Calculated properties

monoclinic Bi3SbS3Te3 (No. 6), under uniaxial strain of -0.8% in the [010] direction by rVV10 -> theoretical min. direct gap 0.366 eV
monoclinic LaBiO4 (No. 15) by HSE06 -> ρ 7.749 g/cm^3, mean NN distance 2.097 Å, lattice parameter a 7.420 Å, unit-cell edge length b 11.59 Å, lattice parameter c 5.305 Å, β (conventional cell) 129.3 deg
orthorhombic PtTe5 (No. 65), external pressure of 4.5 GPa by optB88-vdW (remark: without LO-TO splitting) -> top zone-centre optical mode 160 cm^-1
tetragonal ordered AlAs0.8Sb0.2 (No. 119), under uniaxial strain of -0.5% in the [001] direction by r2SCAN -> lowest zone-center optical phonon frequency (negative if imaginary) 64.72 cm^-1, κ_l,avg (300 K) 47.94 W m-1 K-1, κ_ph(300 K) perpendicular to the c axis 57.18 W m-1 K-1, direction-averaged lattice contribution to the thermal conductivity at 300 K with every element isotopically pure 48.46 W m-1 K-1
B4P3N (Imm2) by LDA (remark: without LO-TO splitting) -> top zone-centre optical mode 1222 cm^-1
ZrNb3 (Fm-3m) by MACE-MPA-0 (machine-learned potential) -> cell volume per atom 19.4 Å^3/atom
tetragonal Ba4NiZn (No. 123) by r2SCAN -> cell volume per atom 40.4 Å^3/atom
monoclinic Pb7Sn3 (No. 12) by LDA -> cell volume per atom 28.3 Å^3/atom
InSiS3 (P-31m) by SevenNet-l3i5+D3(BJ) (machine-learned potential) -> elastic constant C44 8.65 GPa, highest phonon frequency at q = 0 for the cell used in the calculation 581.8 cm^-1, Poisson's ratio (Voigt–Reuss–Hill average) 0.275
monoclinic Cd3Zn2Se4Te (No. 8) by r2SCAN -> electron band mass 0.10 mₑ
tetragonal Mg4AuCu3 (No. 123) by PET-MAD-S 1.6 (machine-learned potential) -> elastic constant C44 62.92 GPa, Poisson's ratio (Voigt–Reuss–Hill average) 0.322, polycrystalline longitudinal elastic wave velocity v_l 4.277 km s⁻¹, transverse acoustic velocity v_T in polycrystalline form 2.190 km s⁻¹, elastic-constant Debye temperature T_D 291.2 K
ZnCdSi2P3As (P1) by r2SCAN -> ε(0) 12.1
Cs2GeF2Cl4 (I4/mmm), +2% biaxial strain in the (001) plane by r2SCAN -> strain energy per atom 0.991 meV atom⁻¹, average in-plane normal stress (+ tensile, − compressive) 0.264 GPa
tetragonal NbPd2 (No. 139) by HSEsol -> cell volume per atom 15.4 Å^3/atom
trigonal germanium(II) sulfide (No. 156) by HSE12s -> theoretical min. direct gap 2.438 eV [experimental value: GeS (Pnma): smallest direct gap = 1.7 eV (single crystal, 20 K, photoreflectance)]
monoclinic ordered Mo0.5W0.5S3 (No. 12) by r2SCAN -> formation energy -0.35 eV per atom
orthorhombic Al4P2AsSb (No. 38), under biaxial strain of -0.75% in the (001) plane by GFN1-xTB (tight binding) -> cell volume per atom 22.1 Å^3/atom
3R-MoSe2 (R3m) by evGW0@r2SCAN -> theoretical bandgap 1.29 eV [experimental value: MoSe2 (3-layer polytype, R3m): optical gap = 1.51 eV (nanostructure, 2 layers, photoluminescence)]
trigonal B2Al4P5As (No. 156) by DD-RSH-CAM -> theoretical bandgap 1.44 eV
tetragonal Sr2ScAgO4 (No. 123) by PBEsol -> m_h* (harmonic average over directions) 0.853 mₑ, Hill-averaged shear modulus G_H 28.75 GPa, E_Hill 78.48 GPa, elastic constant C11 198.7 GPa, elastic constant C12 39.15 GPa
hexagonal CaRh3GaGe (No. 187) by r2SCAN -> formation energy -0.74 eV per atom
Sc3Hf2AlRh6 (Immm) by BLYP -> density of electronic states g(E) within roughly 0.4 eV on either side of the Fermi level 0.595 states/eV per atom
tetragonal InSbSe2 (No. 123) by r2SCAN -> ρ 6.294 g/cm^3, mean NN distance 2.933 Å, lattice parameter a 4.212 Å, lattice parameter c 5.866 Å, ⟨d_NN⟩ (Se site, 6-fold coordination) 2.963 Å
orthorhombic TiVGe (No. 25) by TASK -> density of electronic states g(E) within roughly 0.2 eV on either side of the Fermi level 0.620 states/eV per atom